| formula | space group | system | method | electron affinity χ [eV] | experiment |
|---|---|---|---|---|---|
| GeO₃Si | - | isolated sheet | rVV10 | 1.8 | - |
| sodium bismuth tetrafluoride | R-3m | (11-20) surface, d_slab = 4.0 Å | r2SCAN meta-GGA | 2.0 | - |
| 3R-CuLaO₂ | - | (11-20) surface, d_slab = 5.8 Å | GGA-PBE | 1.6 | - |
| zinc-blende gallium(III) nitride | - | (1 1 0) surface, d_slab = 11.1 Å | GGA-PBEsol | 4.2 | GaN (P63mc): electron affinity = 4.1 eV |
| Pb₆SeTe₅ | P-3m1 | (10-10) surface, d_slab = 7.8 Å | GGA-PBEsol | 4.1 | - |
| α-GeSe | Pnma | sheet, 2 layers | HSE06@PBE | 3.3 | GeSe (Pnma): electron affinity = 4.27 eV (ionisation energy less the band gap) |
| S₈SnTi₃ | P-3m1 | isolated sheet, 2 layers thick | r²SCAN+rVV10 | 6.4 | - |
| TiSiC2 | P3m1 | (11-20) surface, 6.5 Å film | GGA-PBE | 3.3 | - |
| Cu₃InO₂ | R-3m | (0001) surface, d_slab = 6.5 Å | r2SCAN meta-GGA | 3.8 | - |
| CdPbSeTe | R3m | (11-20) surface, d_slab = 6.5 Å | GGA-PBE | 3.3 | - |
| SnGeSi | Imm2 | (100) surface, 4.1 Å film, hydrogen-capped | r2SCAN meta-GGA | 3.0 | - |
| titania-B | - | (1 0 0) surface, d_slab = 11.7 Å | revPBE | 4.5 | TiO2 (phase not stated): electron affinity = 3.9 eV |